Cd2TeSe in P-4m2, -1.2% biaxial strain in the (110) plane by HSE06@PBE => calculated smallest valence-to-conduction band gap at the same k-point 1.132 eV
ThNi2 in P6/mmm by MACE-MPA-0 (machine-learned potential) => lowest q = 0 optical phonon frequency ν_opt (minus sign if imaginary) 75.14 cm⁻¹
NaMgAs in #129 by PET-MAD-S 1.6 (machine-learned potential) => average volume per atom 22.7 A^3/atom; vs experiment: volume = 23.18 Å³/atom (diffraction)
Fe3N in P6322, +2% biaxial strain in the (11-20) plane by MACE-MPA-0 (machine-learned potential) => energy relative to the unstrained structure 6.963 meV per atom, average in-plane normal stress (+ tensile, − compressive) 5.277 GPa
Mg2CdSn5Se8 in #6, +0.8% biaxial strain parallel to (001) by rev-vdW-DF2 => lattice parameter a 10.06 Å, length of lattice vector b 4.169 Å, lattice parameter c 11.26 Å, volumetric mass density 5.136 g cm⁻³, mean nearest-neighbor separation 2.698 Å, shortest bond length from Cd to its first coordination sphere 2.599 Å
MgSb2TiS6 in R3 by PET-OMat-S (machine-learned potential) => average volume per atom 22.7 A^3/atom
scandium monotelluride (ScTe) in #194 by DFT (PBE) => near-Fermi-level density of states (DOS, window half-width ≈ 0.2 eV) 0.532 states/eV per atom
Si5CGe4 in #160, uniaxial [0001] strain of +1% by r2SCAN meta-GGA => average volume per atom 19.2 A^3/atom
rock-salt magnesium monosulfide, +2% biaxial strain parallel to (001) by B3LYP => calculated electronic band gap 4.01 eV
Ni3Cu3Sn2 in R3m by PET-OMat-S (machine-learned potential) => elastic constant C11 214.9 GPa, elastic constant C12 114.3 GPa, elastic constant C13 88.28 GPa, elastic constant C33 232.7 GPa, elastic constant C44 25.11 GPa
PdNi3Ge4 in Pm, +2% uniaxial strain along [010] by DFT (PBE) => average volume per atom 14.5 A^3/atom
La2CoNi7Zn2 in #187, +1% biaxial strain parallel to (0001) by PET-OMat-S (machine-learned potential) => energy relative to the unstrained structure 1.987 meV per atom, average in-plane normal stress (+ tensile, − compressive) 2.100 GPa
gallium monophosphide (GaP) in #187 by DFT (PBEsol) => near-Fermi-level density of states (DOS, window half-width ≈ 0.2 eV) 0.401 states/eV per atom, avg. Fermi velocity v_F 10.62 10⁵ m/s, arithmetic mean of the Voigt and Reuss shear moduli 30.42 GPa, Young's modulus (Voigt–Reuss–Hill average) 81.56 GPa, E − E_ZB 481.5 meV per atom, isotropic Poisson ratio (VRH) 0.341; vs experiment: GaP (F-43m): shear modulus = 56.5 GPa, Young's modulus = 140 GPa, Poisson's ratio = 0.31 (single crystal)
cubic zinc monosulfide, uniaxial [110] strain of -1.6% by SevenNet-l3i5 (machine-learned potential) => average volume per atom 20.1 A^3/atom; vs experiment: unstrained ZnS (F-43m): volume = 19.84 Å³/atom (diffraction)
TiSSe in #8 by DFT (PBE) (remark: doubtful: it includes the strain energy of another functional's geometry) => enthalpy of formation -1.17 eV per atom
ZrCrN2 in #187 by HSE06 hybrid DFT => calculated electronic band gap 0.00 eV
Mo3ReS5Se3 in #6, uniaxial [010] strain of +2% by GFN1-xTB (tight binding) (remark: doubtful: it relaxed to a cell whose proportions differ from the given one's by over 8%) => near-Fermi-level density of states (DOS, window half-width ≈ 0.4 eV) 0.230 states/eV per atom, energy relative to the unstrained structure 2.619 meV per atom, uniaxial stress (tension positive) 2.246 GPa
InAlSb2 in #115 by DFT-LDA => hole effective mass m_h* harmonically averaged over directions 0.088 m0
Ga2SbB3N6 in #146, pressurized to 3 GPa by rev-vdW-DF2 => lattice parameter a 4.947 Å, lattice parameter c 20.99 Å, volumetric mass density 4.230 g cm⁻³, mean nearest-neighbor separation 1.579 Å, average distance from the Sb site to its 3 nearest neighbors 2.172 Å
Pb3ZnSe4 in #166 by SCAN (remark: doubtful: it includes the strain energy of another functional's geometry) => enthalpy of formation -0.52 eV per atom
ZrO2 in P42/nmc by rigid-ion Morse (force field) (remark: doubtful: the result may have an error that comes from the set-up or the analysis) => lowest q = 0 optical phonon frequency ν_opt (minus sign if imaginary) 211.1 cm⁻¹
RhSn in #194 by DFT (PBEsol) (remark: without LO-TO splitting) => highest-frequency Γ mode without LO–TO splitting 187 cm⁻¹
CdSnSiGeO7 in #1 by r2SCAN meta-GGA => lattice parameter a 4.758 Å, length of lattice vector b 5.487 Å, lattice parameter c 5.522 Å, volumetric mass density 5.363 g cm⁻³, mean nearest-neighbor separation 1.757 Å, shortest bond length from O to its first coordination sphere 1.610 Å
Hf3ZrO8 in #38, uniaxial [001] strain of +1% by MACE-MPA-0 (machine-learned potential) => energy relative to the unstrained structure 0.883 meV per atom, uniaxial stress (tension positive) 2.440 GPa
SrCaTi2O6 in P4mm by PW91 => hole effective mass m_h* harmonically averaged over directions 1.395 m0
RbFePBr in #9 by r2SCAN meta-GGA (remark: doubtful: it includes the strain energy of another functional's geometry) => enthalpy of formation -0.48 eV per atom
L21 Ni2CuSn by optB88-vdW => enthalpy of formation -0.06 eV per atom
Ge3Si5 in #8, uniaxial [100] strain of +1.5% by DFT-LDA => average volume per atom 21.0 A^3/atom
IrCo3 in #36 by PET-OMat-S (machine-learned potential) => average volume per atom 11.9 A^3/atom
GeGa2Sb2Se7 in #156 by r2SCAN+rVV10 => enthalpy of formation -0.35 eV per atom
tetra-auricupride (AuCu), +1% biaxial strain parallel to (001) by DFT-LDA (remark: without LO-TO splitting) => highest-frequency Γ mode without LO–TO splitting 210 cm⁻¹
HfWCo in #69 by AM05 => calculated electronic band gap 0.00 eV